| crystal | symmetry | system | method | remark | result | measured |
|---|---|---|---|---|---|---|
| Ru2SiGe3 | P3m1, trigonal | - | TPSS | - | D(E) averaged from about 0.2 eV below to about 0.2 eV above E_F 0.520 states/eV per atom | - |
| Ga2SeSTe | Cc, monoclinic | - | HSE06 | - | computed band gap 2.8 eV | - |
| TiV2Mo | F-43m | - | PET-OMat-S (machine-learned potential) | without LO-TO splitting | highest phonon wavenumber at q = 0 (without LO–TO splitting) 258 cm-1 | - |
| Ru7Rh2 | P-31m, trigonal | - | PBEsol | - | bulk resistivity at room temperature 13 micro-ohm cm | - |
| Hg2SiTe4 | I-42m, tetragonal | - | DSH | - | computed minimum direct band gap 1.533 eV | - |
| diyttrium tritelluride | R-3c, rhombohedral | - | PBEsol | without LO-TO splitting | highest phonon wavenumber at q = 0 (without LO–TO splitting) 185 cm-1 | - |
| TaSi | Pnma | - | r²SCAN+SOC | - | computed band gap 0.0 eV | - |
| Ga2Al2AsSb3 | P3m1, trigonal | under biaxial strain of +2% in the (11-20) plane | HSE06 | - | cell volume per atom 28 Å³ per atom | - |
| SrSn5 | P6/mmm, hexagonal | - | LDA | doubtful | D(E) averaged from about 0.2 eV below to about 0.2 eV above E_F 0.436 states/eV per atom | - |
| Ba3SrAg4Se6 | Cm, monoclinic | - | N12 | - | cell volume per atom 27 Å³ per atom | - |
| Sr2AlVO6 | Fm-3m | - | PBEsol | - | average electron effective mass 1.18 mₑ | - |
| In3Ga5P2As6 | R3m, rhombohedral | +3.6% [1-100]/[0001] shear strain | r2SCAN | - | frequency of the lowest Γ-point optical mode (negative values denote imaginary frequencies) 26.24 cm-1 | - |
| strontium monoaluminate | C2, monoclinic | - | rigid-ion Morse (force field) | - | cell volume per atom 13 Å³ per atom | SrAl2O4 (P21): volume 13.71 Å³/atom (diffraction) |
| Cd2AlBiO6 | R3, rhombohedral | - | r2SCAN | - | computed minimum direct band gap 0.946 eV | - |
| Pb6S3SeTe2 | C2/m, monoclinic | +5.4% [010]/[100] shear strain | PET-OMat-S (machine-learned potential) | - | total energy per atom referenced to zero strain 11.18 meV/atom; shear stress 2.222 GPa | - |
| Nb3Sc2Zn | P4/mmm | - | vdW-DF3-opt2 | - | cell volume per atom 18 Å³ per atom | - |
| RbTlSe | R3m, rhombohedral | constrained to the RbTlS lattice | vdW-DF-C09 | - | computed minimum direct band gap 1.614 eV | - |
| Cu2TiP2 | P-3m1, trigonal | - | r2SCAN | - | density ρ 5.520 g/cm3; ⟨d_NN⟩ 2.332 angstrom; a 3.703 angstrom; c-axis length 6.000 angstrom; ⟨d⟩ from the Ti site to its 6 NNs 2.568 angstrom | - |
| Na2Cd2SSe2 | C2/m, monoclinic | - | optB88-vdW | - | direction-averaged hole mass m_h (harmonic mean) 0.476 mₑ | - |
| Ba3Sr3As2PBr3 | Cm, monoclinic | under biaxial strain of +3.6% in the (010) plane | r2SCAN | - | frequency of the lowest Γ-point optical mode (negative values denote imaginary frequencies) 42.90 cm-1; mean electronic dielectric constant ε_∞ 4.970; directionally averaged long-wavelength refractive index 2.229 | - |
| V6PtIn | Pm-3 | - | WC | - | computed band gap 0.0 eV | - |
| NbRu5 | Cmmm, orthorhombic | constrained to the NbNi5 lattice | r2SCAN | - | ⟨d_NN⟩ 2.494 angstrom; ⟨d⟩ from the Ru site to its 12 NNs 2.531 angstrom | - |
| IrCoNi2Si2 | P4mm | on the lattice of IrPdNi2Si2 | r²SCAN+SOC | - | net spin moment 0.3 Bohr magnetons per atom | - |
| Pb2SeTe | Pmm2 | +1.6% uniaxial strain along [010] | GFN1-xTB (tight binding) | without LO-TO splitting | highest phonon wavenumber at q = 0 (without LO–TO splitting) 139 cm-1 | - |